Simulation summary

According to AM05, Al4ZnCa (F-43m) has a mean atomic volume of 19.3 Å^3/atom. At the DFT (LDA) level, Fe2Ni3Cu (P4/mmm) shows a total magnetic moment per atom of 1.07 Bohr magnetons per atom. At the DFT (LDA) level, SnGeSi2O8 (P2/m) shows a CBM effective mass of 0.34 m_e. At the WC level, Zn3BeTe4 (I-42m) shows a theoretical min. direct gap of 1.777 eV. According to DFT-PBEsol, Ti2CSi (Imm2) (remark: doubtful: the cells may differ in a second way, such as a distortion that only some of them made, so their differences needn't come from the stated change) has an EPC constant λ of 0.823 and an electronic mean free path ℓ at 300 K of 2.052 nm. According to DFT-r2SCAN, Bi2Se3 (P2_1/m) (-4.5% (100) biaxial strain, out-of-plane dimension fixed) has an elastic strain energy of 34.15 meV per atom and a mean in-plane stress (negative in compression) of -4.210 GPa. At the DFT-PBEsol level, Ag2Au2CaBa (P-3m1) (at 2 GPa) shows a density of states within about 0.2 eV of the Fermi energy of 0.300 states/eV per atom. According to DFT-HSE06, NbAlO4 (I-4m2) has a mean atomic volume of 11.3 Å^3/atom. According to DFT-r2SCAN, V2Ca2O7 (P-1) has a longest V bond length in the first coordination shell of 2.039 angstrom. According to SCAN, AlZn2AgCa (Imm2) has a density of states within about 0.2 eV of the Fermi energy of 0.470 states/eV per atom. According to rev-vdW-DF2, rhombohedral WS2 ([1-100]–[11-20] shear strain: +3%) (remark: without LO-TO splitting) has a top zone-centre optical mode of 425 1/cm. Experimentally, unstrained WS2 (P63/mmc) has a highest zone-centre phonon of 438.3 cm⁻¹ (powder, 300 K, infrared reflectance). According to PET-OMat-S (machine-learned potential), InBSb2 (P-4m2) (uniaxially strained by +2% along [100], zero transverse strain) has an elastic strain energy of 2.602 meV per atom and a uniaxial stress σ (positive in tension) of 1.613 GPa. At the LAK level, VPd3 (Pm-3m) (+0.75% uniaxial strain along [111]) (remark: not the ground state) shows a theoretical energy band gap of 0.00 eV. At the r2SCAN-L level, ScTiN (P-6m2) shows a mean atomic volume of 13.9 Å^3/atom. According to RS-DDH, AlGa2Y2N5 (R-3m) (in the Y2Sc2AlN5 lattice) has a theoretical energy band gap of 1.89 eV. According to HSE06+D3(BJ), Ga2ZnTe4 (R-3m) has a theoretical min. direct gap of 0.853 eV. In experiments on Ga2ZnTe4 (defect chalcopyrite, I-4), the band gap is 1.35 eV (298 K).